DFT-HSE06 run on Cs3AgTe2 in R-3c finished: calculated minimum vertical gap between the valence and conduction bands = 2.65 eV
DFT-HSE06 run on indium monobromide (InBr) in P-3m1 finished: calculated minimum vertical gap between the valence and conduction bands = 2.17 eV; vs experiment: InBr (Cmcm): smallest direct gap = 2.33 eV (2 K, polarised reflection)